Simulation summary

Within r2SCAN, La6SnO12 [P-1] is found to have an elongation of the Wulff shape of 1.15, a Wulff shape flatness of 1.16, a Wulff area fraction of the main facet family of 20 %, a mean surface energy of the equilibrium morphology of 0.672 J/m² and a formation energy of a 5-nanometer particle of -3.067 eV/atom.
GaBaF<sub>5</sub> [P2<sub>1</sub>2<sub>1</sub>2<sub>1</sub>] was studied in HSE06, where its calculated direct gap E<sub>g</sub>^dir equals 8.61 eV.
Cu2BeGeSe4 [I-4] was studied in r2SCAN, where its calculated band-gap energy equals 0.6 eV.
Within G0W0@r²SCAN, NaCl-type CaTe is found to have a G0W0 onset of fast impact ionisation for electrons of 7.2 eV, an onset of fast hole impact ionization (II) in one-shot GW of 10.0 eV, a G0W0 electron lifetime at 15 eV above the CBM of 0.47 fs and a calculated G₀W₀ bandgap E<sub>g</sub> entering the impact ionisation rates of 3.19 eV. Experiment gives CaTe (Fm-3m) an optical gap of 4.1 eV.
the (1 1 0) BeHg<sub>3</sub>Se<sub>4</sub> surface [I-42m] was studied in r²SCAN+rVV10, where its surface energy per unit area equals 0.4 J/m².
Fe3Se4 [C2/m] was studied in r2SCAN, where its bulk elastic modulus equals 28 GPa.
The hydrogen interstitial (H<sub>i</sub>) in SnHg<sub>2</sub>SiP<sub>4</sub> [I-4] was studied in r2SCAN, where its relaxation volume of one H interstitial equals 17.1 Å3 and its H-induced change in net cell magnetic moment (one atom added) equals 0.00 μB.
Within r²SCAN+rVV10, Co<sub>2</sub>Se<sub>2</sub>ICl [Pmm2] (remark: the magnetic order is undecided) is found to have a maximum local magnetic moment of 0.28 μB, a saturation magnetisation μ_0M_s of 0.00 T, a Fermi-level spin polarization magnitude of 0.00 % and an energy change from FM to the most stable non-FM ordering of -2 meV per magnetic atom.
La6UO12 [R-3] was studied in r²SCAN+rVV10, where its average volume per atom equals 17 Å3/atom. In experiments on it, the volume is 16.62 Å³/atom (diffraction).
Mg7Zn4SnO12 [P3m1] was studied in r2SCAN, where its r2SCAN-calculated ε<sub>inf</sub> equals 4.40.
Within r2SCAN, ScIr2O6 [P-31m] is found to have a bulk elastic modulus of 186 GPa.
Ru<sub>15</sub>NbB<sub>24</sub> [P3m1] was studied in r2SCAN, where its net magnetic moment μ equals 0.0 μB/atom.
Sc<sub>7</sub>As<sub>2</sub>Te<sub>2</sub> [Imm2] was studied in r²SCAN, with faces that a learned potential relaxed and DFT didn't, where its E<sub>form</sub> of a 5 nm particle from MLFF-relaxed slabs not re-relaxed in DFT equals -0.867 eV/atom.
AlCuTm [P-62m] was studied in r2SCAN, where its lowest antisite pair formation energy equals 0.82 eV.
Cd<sub>12</sub>Mg<sub>3</sub>CaTe<sub>16</sub> [I-43m] was studied in HSEsol, where its E<sub>f</sub> equals -0.7 eV/atom.
Within r2SCAN, Ti<sub>24</sub>Zn<sub>11</sub>MgO<sub>60</sub> [Imm2] is found to have a crystal density of 3.73 g/cc, a signed distance to the hull of all other phases (positive above) of 115 meV per atom and a cohesive energy of 5.96 eV/atom.
Within r²SCAN+rVV10, Dy<sub>4</sub>Se<sub>3</sub> [R-3m] is found to have a bulk elastic modulus of 76 GPa.
Within r²SCAN+rVV10, Ge<sub>4</sub>Te<sub>3</sub>Se [P2/c] is found to have a net magnetic moment μ of 0.0 μB/atom.
GaHg<sub>2</sub>AgS<sub>4</sub> [I-4] (nonmagnetic calculation) was studied in r²SCAN+rVV10, where its average volume per atom equals 23 Å3/atom.
Within r2SCAN, the (1 0 0) CdAs<sub>2</sub> surface [P2<sub>1</sub>/c] (remark: on (100), next to As and Cd) is found to have a ΔE‡_diss from H<sub>2</sub>(g) (r²SCAN) of 1.035 eV, a r2SCAN dissociative adsorption energy of H<sub>2</sub> (adjacent fragments) of 0.56 eV and a DFT-r2SCAN transition-state energy for bond cleavage in H<sub>2</sub> of 1.04 eV.
B2 AlY was studied in r2SCAN, where its crystal density equals 4.12 g/cc, its signed distance to the hull of all other phases (positive above) equals 41 meV per atom, its cohesive energy equals 4.29 eV/atom and its DOS at E<sub>F</sub> equals 0.32 per eV per atom. Experimentally, AlY (Cmcm) has a density of 3.921 g/cm³ (X-ray density).
Ti<sub>3</sub>AsN [Cmcm] was studied in r2SCAN, where its E<sub>f</sub> equals -1.4 eV/atom.
A neutral O vacancy in NaNbO3 [Pna21] (O-rich) was studied in r2SCAN, where its E<sub>f</sub> equals 5.3 eV.
SnFeLiO<sub>4</sub> [Imma] was studied in HSE06, where its calculated band-gap energy equals 3.0 eV.